Q: What does PBE give for 4H-Ge (space group P63/mmc, No. 194)?
A: The B0 is 60 GPa.
In experiments on Ge (diamond, Fd-3m), the bulk modulus is 77.2 GPa (298 K).

Q: What does PBE give for In2LiPt (space group Fm-3m, No. 225)?
A: The lowest zone-center optical phonon frequency (negative if imaginary) is 102.2 cm^-1.

Q: What does PBEsol give for ordered Ge0.5Sn0.5O2 (space group P63mc, No. 186) (with the lattice vectors of GeTiO4)?
A: The lowest zone-center optical phonon frequency (negative if imaginary) is -221.8 cm^-1, the average high-frequency dielectric constant is 2.365, the mean long-wavelength refractive index is 1.538 and the signed birefringence (nε − nω) is -0.001.

Q: What does rev-vdW-DF2 give for ordered PdSe1.5S0.5 (space group P21, No. 4) (-0.5% [010] uniaxial strain)?
A: The total energy per atom referenced to zero strain is 0.182 meV per atom and the axial stress under uniaxial loading (tensile positive) is -0.684 GPa.

Task: estimate the SevenNet-0 (machine-learned potential) result for GeHfNb2O8 (space group Cm, No. 8).
Answer: lowest zone-center optical phonon frequency (negative if imaginary) -86.87 cm^-1

Q: What does rVV10 give for graphite (C) (space group P63/mmc, No. 194)?
A: The ρ is 2.241 g cm⁻³, the mean nearest-neighbour (NN) spacing is 1.426 Å, the lattice parameter a is 2.470 Å and the min. NN distance for C is 1.426 Å.
As measured, it has a density of 3.52 g/cm³ (hexagonal diamond (lonsdaleite, 2H), theoretical density from lattice constants) and a = 2.46, c = 6.7 Å (graphite 2H).

Q: What does PBE give for CsCl-type CaPd (space group Pm-3m, No. 221)?
A: The volume per atom is 22.2 Å³/atom.

Q: What does r2SCAN+D3(BJ)-ATM give for AgAlTe2 (space group Amm2, No. 38)?
A: The volume per atom is 27.4 Å³/atom.
As measured, AgAlTe2 (I-42d) has a volume of 29.31 Å³/atom (diffraction).

Q: What does r2SCAN+D4 give for Al4S2SeTe (space group P3m1, No. 156)?
A: The calculated Eg is 0.78 eV.

Task: estimate the PBEsol result for ZrVN2 (space group R-3m) (on the lattice of ZrTiN2).
Answer: mean nearest-neighbour (NN) spacing 2.166 Å and mean bond length between the V site and its 6 nearest neighbours 2.137 Å

Task: estimate the PBEsol+U result for GeO4Zr (space group P2/c, No. 13).
Answer: average electron effective mass 1.57 mₑ

Q: What does HSE06@PBE give for Al3Ga2N6Y (space group P3m1, No. 156) (under biaxial strain of +3% in the (11-20) plane)?
A: The calculated Eg is 2.82 eV.

Q: What does PBE0@PBE give for CaI3Rb (space group Pnma, No. 62)?
A: The calculated Eg is 5.41 eV.

Task: estimate the PBEsol result for GaN6Sc5 (space group C2/m, No. 12) (with the lattice vectors of Sc5InN6).
Answer: G_Hill 121.2 GPa, VRH Young's modulus 295.5 GPa, Poisson's ratio (Voigt–Reuss–Hill average) 0.219, polycrystalline P-wave velocity 8.555 km/s and transverse acoustic velocity vT in polycrystalline form 5.131 km/s

Q: What does PET-OMat-S (machine-learned potential) give for Co3Y (space group R-3m, No. 166) (under biaxial strain of -0.8% in the (0001) plane)?
A: The total energy per atom referenced to zero strain is 1.081 meV per atom and the mean in-plane stress σ∥ (positive = tensile) is -1.557 GPa.

Task: estimate the PBE+D3(BJ) result for ordered MoS0.5Se1.5 (space group P-6m2, No. 187) (under biaxial strain of -0.75% in the (0001) plane).
Answer: volume per atom 18.9 Å³/atom

Q: What does r2SCAN give for MgO6Sn2Zn (space group R3, No. 146)?
A: The elastic constant C13 is 92.08 GPa, the elastic constant C33 is 236.5 GPa, the elastic constant C44 is 53.50 GPa, the Poisson's ratio (Voigt–Reuss–Hill average) is 0.316, the polycrystalline P-wave velocity is 6.434 km/s and the transverse acoustic velocity vT in polycrystalline form is 3.337 km/s.

Q: What does PBEsol give for shandite-type Ni3S2Sn2 (space group R-3m, No. 166) (at 10 GPa)?
A: The volume change is -8.550 %.

Task: estimate the PBE+U result for Ba2NiB2O6 (space group C2/m).
Answer: ΔEf -2.80 eV/atom

Task: estimate the HSE06@PBE result for Ba3BPO7 (space group P63mc).
Answer: calculated Eg 5.11 eV

Task: estimate the PBEsol result for CaAl2HfO6 (space group Imm2) (+2.4% uniaxial strain along [100]).
Answer: average electron effective mass 1.06 mₑ

Q: What does PBE give for Mn4O3S3 (space group R32, No. 155) (under biaxial strain of -1.5% in the (0001) plane)?
A: The perpendicular strain ε⊥ along the (0001) normal is 1.022 %.

Task: estimate the PBE result for a sheet of Ga3As2N (on the lattice of Ga3P2N).
Answer: ionization potential (IP) 4.69 eV

Task: estimate the PBEsol result for VTa2NbS8 (space group Pmmm).
Answer: net spin moment 0.08 Bohr magnetons per atom